Ag3Cu3Sn2 [Pm] (+1.5% biaxial strain in the (001) plane) was studied in DFT-PBEsol, where its lattice constant a equals 5.147 Å, its lattice constant b equals 4.586 Å, its lattice constant c equals 5.544 Å, its density equals 9.543 g/cm³, its mean distance to the nearest neighbour equals 2.729 Å and its shortest distance from Sn to its first shell of neighbours equals 2.717 Å.
Within DFT-PBE, 8H-silicon carbide [P63mc, No. 186] (biaxially strained by +0.75% in the (0001) plane) is found to have a lattice constant a of 3.123 Å, a lattice constant c of 20.25 Å, a density of 3.114 g/cm³, a mean distance to the nearest neighbour of 1.903 Å, a shortest distance from C to its first shell of neighbours of 1.902 Å and a longest distance from C to its first shell of neighbours of 1.911 Å. When unstrained SiC (8H1 (ccch stacking), P63mc) is measured, a = 3.079, c = 20.147 Å. When unstrained SiC (hexagonal, P63mc) is measured, the density is 3.16 g/cm³.
Within DFT-PBEsol, Fe5Mn [P-3m1, No. 164] (biaxially strained by +1.5% in the (0001) plane) is found to have a lattice constant a of 3.992 Å, a lattice constant c of 4.775 Å, a density of 8.419 g/cm³, a mean distance to the nearest neighbour of 2.382 Å, a shortest distance from Mn to its first shell of neighbours of 2.387 Å and a longest distance from Mn to its first shell of neighbours of 2.438 Å.
AgBiEu [P63/mmc, No. 194] (biaxially strained by +2% in the (0001) plane) was studied in DFT-PBEsol, where its lattice constant a equals 4.959 Å, its lattice constant c equals 7.552 Å, its density equals 9.682 g/cm³, its mean distance to the nearest neighbour equals 3.052 Å, its shortest distance from Bi to its first shell of neighbours equals 2.863 Å and its longest distance from Bi to its first shell of neighbours equals 2.863 Å. Measurements on unstrained AgBiEu (P63/mmc) find a = 4.877, c = 8.139 Å (diffraction).
Within DFT-PBEsol, tetragonal BaFe2As2 [I4/mmm] is found to have a lattice constant a of 3.901 Å, a lattice constant c of 12.35 Å, a density of 7.047 g/cm³, a mean distance to the nearest neighbour of 2.499 Å, a shortest distance from Ba to its first shell of neighbours of 3.345 Å and a longest distance from Ba to its first shell of neighbours of 4.284 Å. Experiment gives BaFe2As2 (I4/mmm) a = 3.962, c = 13.017 Å (tetragonal ThCr2Si2-type, powder, 297 K, X-ray diffraction).
Within DFT-r2SCAN, Ge2PdPt3Si2 [Pm, No. 6] (under 4 GPa) is found to have a lattice constant a of 5.635 Å, a lattice constant b of 3.598 Å, a lattice constant c of 6.065 Å, a density of 12.06 g/cm³, a mean distance to the nearest neighbour of 2.437 Å and a shortest distance from Si to its first shell of neighbours of 2.392 Å.
Within PBE+U, KNaMn2F6 [P21/m] is found to have a lattice constant a of 5.855 Å, a lattice constant b of 8.391 Å, a lattice constant c of 5.859 Å and a β of the conventional cell of 90.00 °.
Within DFT-PBE, AlInN4Sc2 [Pmmm, No. 47] (biaxially strained by +1.5% in the (001) plane) is found to have a lattice constant a of 3.177 Å, a lattice constant b of 4.580 Å, a lattice constant c of 6.293 Å, a density of 5.219 g/cm³, a mean distance to the nearest neighbour of 2.187 Å and a shortest distance from N to its first shell of neighbours of 2.110 Å.